Calculations on SnRu3Nb3GeSi2 (space group Pm) with PET-OMat-S (machine-learned potential) yield a volume of 17.4 Å³/atom.

Calculations on Heusler MnFe2Al (space group Fm-3m) with DFT (LDA) (remark: not the ground state) yield a volume of 10.6 Å³/atom.

With vdW-DF-C09, we obtain for 1T-PtSe2 a volume of 20.3 Å³/atom. Experiment gives it a volume of 20.18 Å³/atom (diffraction).

With DFT-PBEsol, we obtain for InGa2As3 (space group P3m1) a volume of 24.5 Å³/atom.

Calculations on cubic perovskite CdCsF3 (space group Pm-3m) (uniaxially strained by -1% along [110]) with DFT-PBE yield a volume of 18.8 Å³/atom.

Calculations on antiperovskite AlTi3N (uniaxially strained by +1% along [110]) with SevenNet-l3i5 (machine-learned potential) yield a volume of 14.1 Å³/atom.

With DFT-PBE, we obtain for Ni4AgCuSn2 (space group P4/mmm) a volume of 14.5 Å³/atom.

With DFT-PBEsol, we obtain for indium gallium aluminum oxide (In2GaAlO6) (space group P-6m2) ((11-20) biaxial strain, ε = -2%) a volume of 11.0 Å³/atom.